Task: estimate the r2SCAN result for SnSi7 (P3m1).
Answer: lattice constant a 3.930 Å, lattice constant c 12.99 Å, density 3.014 g/cm³, mean distance to the nearest neighbour 2.383 Å, shortest distance from Si to its first shell of neighbours 2.354 Å and longest distance from Si to its first shell of neighbours 2.587 Å

Task: estimate the PBE result for Zn2HfTiO6 (C2/m, no. 12).
Answer: electron effective mass 1.32 m_e

Q: What does r2SCAN+rVV10 give for LiTaO3 (R-3c) (remark: doubtful: it includes the strain energy of another functional's geometry)?
A: The formation energy is -3.0 eV/atom.
When LiTaO3 (hexagonal, R3c) is measured, the formation enthalpy is -1419.2 kJ/mol (298 K).

Q: What does vdW-DF give for InGaP2 (P3m1, no. 156)?
A: The hole mass (harmonic mean over directions) is 0.105 m_e.

Task: estimate the PET-OMat-S (machine-learned potential) result for K3ZnH5 (I4/mcm) (+1.5% biaxial strain in the (100) plane, other dimensions held).
Answer: energy relative to the unstrained cell 0.991 meV/atom and mean in-plane stress, positive in tension 0.571 GPa

Task: estimate the CHGNet 0.3.0 (machine-learned potential) result for NaGdGa6 (P4/mmm, no. 123) (ε_biax = -4.5% in the (110) plane, all other strains zero).
Answer: energy relative to the unstrained cell 24.86 meV/atom and mean in-plane stress, positive in tension -5.580 GPa

Q: What does rev-vdW-DF2 give for Ge3C (P3m1, no. 156) (shear strain of +3.38% between the [11-20] and [1-100] directions)?
A: The density of states within about 0.2 eV of the Fermi level is 0.129 states/eV per atom, the energy relative to the unstrained cell is 3.217 meV/atom and the shear stress is 1.664 GPa.

Task: estimate the r2SCAN result for PbZrO3 (P4mm, no. 99) (fixed PbTiO3 cell).
Answer: hole mass (harmonic mean over directions) 0.450 m_e

Q: What does PBEsol give for NbW3CrN5 (P3m1, no. 156) ((0001) plane strained biaxially by -1%)?
A: The magnetic moment is 0.1 μB/atom.

Task: estimate the PET-MAD-S 1.6 (machine-learned potential) result for AuGa2 (I4/mcm, no. 140) (remark: doubtful: it relaxed to a cell whose proportions differ from the given one's by over 8%).
Answer: volume 18 Å³/atom
In the lab, AuGa2 (Fm-3m) shows a volume of 18.57 Å³/atom (diffraction).

Task: estimate the mBJ result for antiferrodistortive SrTiO3 ((001) plane strained biaxially by -1.2%).
Answer: calculated band gap 2.9 eV
Measurements on unstrained SrTiO3 (I4/mcm) find a band gap of 3.2 eV (single crystal, 4.2 K, spectroscopic ellipsometry).

Task: estimate the LAK result for CdSnGe2O7 (C2, no. 5) (-1% axial strain in the [100] direction).
Answer: hole mass (harmonic mean over directions) 2.352 m_e